| Crystal | Symmetry | Case | Functional | Result | observed |
|---|---|---|---|---|---|
| InSb (indium antimonide) | - | geometry optimized at the r²SCAN+rVV10 level | G₀W₀@r2SCAN | calculated band gap 0.25 eV | band gap = 0.17 eV (ZnS type, 298 K) |
| Heusler FeCo2Ge | Fm-3m | - | PBEsol | net moment 1.35 μB per atom | saturation moment per atom = 1.425 μB (full-Heusler) |